CaAcPTe (R3m) / r2SCAN+rVV10 / formation enthalpy: -1.8 eV atom⁻¹
D03 Fe$_3$Ga (Fm-3m) / DFT (r2SCAN) / volume per atom: 12 A^3/atom; vs measured: Fe3Ga (Pm-3m): volume 12.45 Å³/atom (diffraction)
Mg$_2$HfPt (F-43m) / DFT (r2SCAN) / stiffness matrix element C$_{11}$: 156 GPa / stiffness matrix element C$_{12}$: 95.8 GPa / stiffness matrix element C$_{44}$: 94.6 GPa
Ba4PtSi3 (Pmm2) / DFT (r2SCAN) / bulk resistivity times mean free path along the axis where the product is largest: 239 ×10⁻¹⁶ Ω m²